Computed values

With PET-OMat-S (machine-learned potential), we obtain for MgGaBi (F-43m) a formation energy of -0.05 eV/atom.
With r2SCAN+D3(BJ)+SOC, we obtain for ZnRuHf2 (Fm-3m, No. 225) a formation energy of -0.44 eV/atom.
Calculations on Ga2Sc3N5 (C2/m, No. 12) with DFT (PBEsol) yield a formation energy of -1.26 eV/atom.
With DFT (PBEsol), we obtain for NiRuNbW (Pmmm, No. 47) a formation energy of -0.08 eV/atom.
Calculations on Ta2ZrSiC2 (P6_3mc, No. 186) with hybrid DFT (HSE06) (remark: doubtful: it includes the strain energy of another functional's geometry) yield a formation energy of -0.77 eV/atom.
Calculations on Ir7Zr (Fm-3m, No. 225) with DFT (r2SCAN) yield a formation energy of -0.38 eV/atom.
Calculations on CuCoRu2 (R-3m, No. 166) with PET-OMat-S (machine-learned potential) yield a formation energy of 0.23 eV/atom.
With PET-OMat-S (machine-learned potential), we obtain for Al3V4 (I4/mmm, No. 139) a formation energy of -0.19 eV/atom.
Calculations on Sc2Ti2O7 (C2/m) with AM05 yield a formation energy of -3.38 eV/atom.
With hybrid DFT (HSE06), we obtain for Co3IrSi4 (R3, No. 146) (remark: doubtful: it includes the strain energy of another functional's geometry) a formation energy of -0.45 eV/atom.
With DFT (r2SCAN), we obtain for Si3GeO8 (Pmmm, No. 47) a formation energy of -2.59 eV/atom.
With DFT (PBEsol), we obtain for Ta2MgC (R3m, No. 160) a formation energy of -0.33 eV/atom.
Calculations on Cd2MgO3 (Cc, No. 9) with MACE-MPA-0+D3(BJ) (machine-learned potential) yield a formation energy of -1.71 eV/atom.
With r2SCAN+D4, we obtain for NaTe (P6_3/mmc, No. 194) (remark: doubtful: it includes the strain energy of another functional's geometry) a formation energy of -0.84 eV/atom. As measured, NaTe (phase not stated) has a formation enthalpy of -41.4 kcal/mol (298 K).
Calculations on Pd9V2Ta (P-3m1, No. 164) with AM05 (remark: doubtful: it includes the strain energy of another functional's geometry) yield a formation energy of -0.31 eV/atom.
With DFT (r2SCAN), we obtain for AgCd3NbTa5 (Amm2, No. 38) a formation energy of 0.16 eV/atom.
Calculations on SrBa2As2 (P-3m1, No. 164) with revTPSS (remark: doubtful: it includes the strain energy of another functional's geometry) yield a formation energy of -1.14 eV/atom.
Calculations on AlIn2PTe3 (Cm, No. 8) with SCAN (remark: doubtful: it includes the strain energy of another functional's geometry) yield a formation energy of -0.40 eV/atom.
With DFT-LDA, we obtain for WIr2In (P4/mmm) a formation energy of -0.23 eV/atom.
Calculations on AlIn3P2Sb2 (Cmm2, No. 35) with hybrid DFT (HSE06) (remark: doubtful: it includes the strain energy of another functional's geometry) yield a formation energy of -0.27 eV/atom.
With DFT (r2SCAN), we obtain for SnCd4SeTe4 (R3m) a formation energy of -0.47 eV/atom.
With RPA@r2SCAN, we obtain for Sn2Pd (Fm-3m, No. 225) a formation energy of -0.39 eV/atom. When Sn2Pd (I41/acd) is measured, the formation enthalpy is -150 kJ/mol, or -0.518 eV per atom (at 300 K, by direct drop calorimetry).
Calculations on Zn3Pd3Mg5Lu (Imm2, No. 44) with PET-OMat-S (machine-learned potential) yield a formation energy of -0.44 eV/atom.
With DFT (PBEsol), we obtain for Pb4MgSSe4 (R3m, No. 160) a formation energy of -0.48 eV/atom.